formula	symmetry	system	method	remark	result	lab value
Ta5Nb3C4	Cm	-	DFT-r2SCAN	-	lattice constant a 11.29 Å; lattice constant b 3.119 Å; lattice constant c 10.81 Å; β of the conventional cell 118.6 °	-
Sn2Te5	C2/m	(100) surface, 5.8 Å film	TM	-	electron affinity 3.58 eV	-
Ag3GeMg4	R-3m	neutral germanium vacancy defect, 32-atom cell, from the pure elements	OFR2	doubtful: it includes the strain energy of another functional's geometry	formation energy 0.62 eV	-
LuTaO4	P2/c	P substituting for O (4-fold site), 1 in 16	DFT-HSE06	-	substitution energy 7.58 eV	-
CoNiZnGe	F-43m	(110) surface, 6.0 Å film	r²SCAN+rVV10	doubtful	net magnetic moment 0.34 μB/atom	-
AlAu2Ba6	Fmmm	-	HISS	-	density of states within about 0.2 eV of the Fermi level 0.835 states/eV per atom	-
YScCSe	R3m	(11-20) surface, 3.6 Å film	DFT-r2SCAN	-	calculated smallest direct gap 1.610 eV	-
Co5Mn6Ni	Immm	-	DFT-PBEsol	-	bulk modulus 212 GPa	-
PdPt4S8	R-3m	neutral sulfur vacancy defect (3-fold site), 26-atom cell	DFT-r2SCAN	-	density of states within about 0.4 eV of the Fermi level 0.341 states/eV per atom	-
Au4Ni5	I4/mmm	-	PBEsol+DMFT	-	calculated band gap 0.00 eV	-
CuIr2O6	P42/mnm	(100) facet, 4.5 Å film	DFT-HSE06	-	work function 6.73 eV	-
Hf5C4N	Immm	(010) surface, 6.9 Å film	DFT-PBEsol	-	surface energy 1.93 J/m2	-
In3Al3PAs5	R3	neutral In vacancy, 24-atom cell, from the pure elements	r²SCAN+D3(BJ)	doubtful: it includes the strain energy of another functional's geometry	formation energy 4.07 eV	-
HfNi3Si5Ti3	Pm	neutral titanium vacancy defect (next to 4 Ni, 6 Si and 2 Ti), 24-atom cell	DFT-PBEsol	-	density of states within about 0.4 eV of the Fermi level 0.623 states/eV per atom	-
Ni2PSiY	I4mm	(100) facet, 5.8 Å film	DFT-r2SCAN	-	density of states within about 0.2 eV of the Fermi level 0.532 states/eV per atom	-
Ga2RhSr6	P31m	indium-on-gallium substitution, 1 in 6	DFT-PBEsol	-	substitution energy -0.22 eV	-
Co2GeLaN	Cmcm	-	MACE-MPA-0 (machine-learned potential)	-	formation energy -0.69 eV/atom	-
MgTi2C	P63/mmc	(10-10) surface, 13.3 Å film	DFT-HSE06	-	density of states within about 0.2 eV of the Fermi level 0.482 states/eV per atom	-
GeSi5W3	I4mm	(110) facet, 9.1 Å film	HISS	doubtful: it includes the strain energy of another functional's geometry	surface energy 2.61 J/m2	-
monoclinic sodium metathioantimonite	C2/c	-	PET-OMAD-S+D3(BJ) (machine-learned potential)	-	volume 21.5 Å³/atom	NaSbS2 (P-1): volume 23.95 Å³/atom (diffraction)
AgAl5Co2Cu2	Cm	(010) facet, 4.0 Å film	DFT-HSE06	doubtful: it includes the strain energy of another functional's geometry	surface energy 1.48 J/m2	-
CdZn5Te6	Cm	-	DFT-PBEsol	-	volume 28.9 Å³/atom	-
Nb5PSi2	Fmmm	germanium-on-silicon substitution, 1 in 8	DFT-HSE06	-	substitution energy 0.69 eV	-
Sc4Ir3Ag	R-3m	neutral Sc vacancy (next to 3 Ag, 5 Ir and 6 Sc), 32-atom cell	DFT-r2SCAN	-	density of states within about 0.4 eV of the Fermi level 0.462 states/eV per atom	-
BiIO4	Pca21	selenium-on-oxygen substitution (site 2 of 4), 1 in 16	r²SCAN+rVV10	-	calculated widest gap near the Fermi level 2.153 eV; calculated gap between filled and empty levels 2.153 eV	undoped BiIO4 (Pca21): optical gap 3.27 eV (indirect, hydrothermal photocatalyst powder, UV-vis diffuse reflectance Tauc)
chalcopyrite ZnGeAs2	I-42d	-	r²SCAN+SOC	-	calculated widest gap near the Fermi level 0.527 eV; calculated gap between filled and empty levels 0.527 eV	band gap 1.15 eV (chalcopyrite, 300 K)
CoNi3Pt	R3m	(11-20) facet, 5.1 Å film	PBEsol+DMFT	-	largest lasting moment of a d shell in the paramagnet 1.624 μB; largest instantaneous moment of a d shell 1.881 μB; mass enhancement of the quasiparticles 3.745	-
grossite monocalcium dialuminate	-	copper-on-aluminum substitution (site 2 of 2), 1 in 16	DFT-HSE06	-	calculated widest gap near the Fermi level 3.034 eV; calculated gap between filled and empty levels 2.227 eV; net spin moment of the cell 2 μB; largest spin moment on one atom 1.060 μB	-
Se6SnSr5	C2/m	(010) facet, 19.6 Å film	DFT-r2SCAN	-	calculated band gap 2.11 eV	-
Al3Zr2	P4/m	(110) facet, 18.7 Å film	HSE12s	-	work function 3.59 eV	-
MnNiSn	F-43m	(110) surface, 10.2 Å film	DFT-HSE06	doubtful: it includes the strain energy of another functional's geometry	surface energy 1.18 J/m2	-
SiC	P3m1	Re substituting for Si (site 1 of 5), 1 in 20	MACE-MPA-0 (machine-learned potential)	-	substitution energy 3.56 eV	-